DFT results

Formula, Space group, System, Method, Volume [Å³ per atom], measured
ZnGaPS, R3m, -, PBEsol, 20, -
Ti2Ge5C7, R3m, -2.4% biaxial strain in the (0001) plane, PBEsol, 12, -
Mg2Si2PAs3, C2, -, LDA, 22, -
VTiCN, R3m, pressure: 7.5 GPa, HISS, 9, -
Ca2AuGa3, Cm, uniaxial strain ε = -1.6% along [001], MACE-MPA-0 (machine-learned potential), 22, -
NiGe, I4_1/amd, -, PET-MAD-S 1.6 (machine-learned potential), 13, NiGe (Pnma): volume = 13.40 Å³/atom (diffraction)
Y2ZrN3, C2/m, -, BEEF-vdW, 14, -
BaZnO2, P3_121, uniaxial strain ε = -3.6% along [0001], MACE-MPA-0+D3(BJ) (machine-learned potential), 17, unstrained BaZnO2 (P3121): volume = 17.00 Å³/atom (diffraction)
ZnGa2SiAs2P2, Fmm2, -, MACE-MPA-0 (machine-learned potential), 22, -
AgAlO2, I-42d, -, PBEsol, 13, AgAlO2 (P63/mmc): volume = 11.09 Å³/atom (diffraction)
ZrMo2O8, C2/c, -, PET-OMAD-S (machine-learned potential), 13, volume = 13.00 Å³/atom (diffraction)
B3AsPSb, Cm, -, PET-OMat-S (machine-learned potential), 14, -